DFT results

crystal; space group; case; method; remark; result; experimental value
PtPdSi; F-43m; on the lattice of PtCoSi; PBE; -; "average DOS within approximately ±0.2 eV of the Fermi level 0.399 states/eV per atom; ⟨vF⟩ 6.826 10⁵ m/s"; -
cubic Rh2CdSn; Fm-3m; fixed Rh2CuSn cell; PBE; -; "average DOS within approximately ±0.2 eV of the Fermi level 0.542 states/eV per atom; ⟨vF⟩ 3.984 10⁵ m/s"; -
dhcp Pd; P63/mmc; -; vdW-DF2; -; "average DOS within approximately ±0.2 eV of the Fermi level 2.579 states/eV per atom; ⟨vF⟩ 1.934 10⁵ m/s; total energy with respect to the I4/mmm structure 5.25 meV/atom"; -
TiPtNi2Si4; Pm; at 15 GPa; WC; doubtful: the average over energy may be far from the value at the Fermi level itself, and can even change the other way; average DOS within approximately ±0.2 eV of the Fermi level 0.508 states/eV per atom; -
rhombohedral Pd3Zn; R-3m; -; PBEsol; -; "average DOS within approximately ±0.2 eV of the Fermi level 0.757 states/eV per atom; ⟨vF⟩ 4.149 10⁵ m/s"; -
AgF2; P42/mnm; -; PBE+D3(BJ); -; "average DOS within approximately ±0.2 eV of the Fermi level 0.610 states/eV per atom; total energy with respect to the P21/c structure 18.11 meV/atom"; -
LaMg4Si3; P4/mmm; -; PBE; -; average DOS within approximately ±0.2 eV of the Fermi level 0.301 states/eV per atom; -
hexagonal TaWSe4; P-6m2; -; r2SCAN+rVV10; -; average DOS within approximately ±0.2 eV of the Fermi level 0.404 states/eV per atom; -
tetragonal CoAl3; P4/mmm; (001)-plane biaxial strain: +1.6%; r2SCAN; -; "average DOS within approximately ±0.2 eV of the Fermi level 0.439 states/eV per atom; ⟨vF⟩ 5.810 10⁵ m/s; total energy per atom referenced to zero strain 4.999 meV/atom; ⟨σ∥⟩ (tension positive) 3.558 GPa"; -
tetragonal ScAu2; I4/mmm; -; revPBE; -; "average DOS within approximately ±0.2 eV of the Fermi level 0.367 states/eV per atom; ⟨vF⟩ 5.693 10⁵ m/s"; -
HfSnTe4; -; 2D slab; WC; -; average DOS within approximately ±0.2 eV of the Fermi level 0.318 states/eV per atom; -
rhombohedral PdNi; R-3m; R-3m starting geometry; r2SCAN; -; "average DOS within approximately ±0.2 eV of the Fermi level 1.138 states/eV per atom; ⟨vF⟩ 3.260 10⁵ m/s; spin polarisation near the Fermi level -70.51 %; max. atomic spin moment ms 0.967 Bohr magnetons"; -
trigonal Cu2PbSnSe5; P3m1; -; rev-vdW-DF2; -; average DOS within approximately ±0.2 eV of the Fermi level 0.635 states/eV per atom; -
monoclinic Ti2GaSeS2; C2; +2.4% strain along the [010] axis, no transverse cell relaxation; PBEsol; -; "average DOS within approximately ±0.2 eV of the Fermi level 0.676 states/eV per atom; total energy per atom referenced to zero strain 3.323 meV/atom; uniaxial stress (tension positive) 2.830 GPa"; -
orthorhombic HfZrTi2N4; Pmmm; (010)-plane biaxial strain: +0.8%; PBEsol; -; "average DOS within approximately ±0.2 eV of the Fermi level 0.403 states/eV per atom; total energy per atom referenced to zero strain 2.623 meV/atom; ⟨σ∥⟩ (tension positive) 4.885 GPa"; -
monoclinic InGa3N2As2; Pm; -0.5% uniaxial deformation along [010]; PBEsol; -; average DOS within approximately ±0.2 eV of the Fermi level 0.124 states/eV per atom; -
monoclinic NbMo; P2/m; -; PBEsol; -; average DOS within approximately ±0.2 eV of the Fermi level 0.613 states/eV per atom; -
hexagonal LaCrGe3; P6_3/mmc; (11-20)-plane biaxial strain: -1.5%; r2SCAN; -; "average DOS within approximately ±0.2 eV of the Fermi level 0.394 states/eV per atom; spin polarisation near the Fermi level 11.04 %; max. atomic spin moment ms 2.210 Bohr magnetons"; unstrained LaCrGe3 (hexagonal BaNiO3-type, P63/mmc): ordered moment 1.22 μB (for Cr, neutron diffraction)
hexagonal SiC; P-6m2; -; PBE+D3(BJ); -; "average DOS within approximately ±0.2 eV of the Fermi level 0.282 states/eV per atom; ⟨vF⟩ 10.83 10⁵ m/s"; -
hexagonal Sc2TaSbN4; P-6m2; -; MS2; -; average DOS within approximately ±0.2 eV of the Fermi level 0.218 states/eV per atom; -
MnFePdNi5; Pmm2; -; BLYP; -; "average DOS within approximately ±0.2 eV of the Fermi level 0.748 states/eV per atom; spin polarisation near the Fermi level -36.98 %; max. atomic spin moment ms 3.349 Bohr magnetons"; -
AuGa2; P-3m1; -; r2SCAN; -; "average DOS within approximately ±0.2 eV of the Fermi level 0.332 states/eV per atom; G_VRH 20.04 GPa; Young's modulus E in the Hill approximation 54.85 GPa; C11 73.77 GPa; C12 51.35 GPa; C13 81.68 GPa"; -
cubic Cs2WCl6; Fm-3m; fixed Rb2WCl6 cell; PW91; -; average DOS within approximately ±0.2 eV of the Fermi level 1.204 states/eV per atom; -
monoclinic SrScGa8; C2/m; -; SCAN; doubtful; average DOS within approximately ±0.2 eV of the Fermi level 0.370 states/eV per atom; -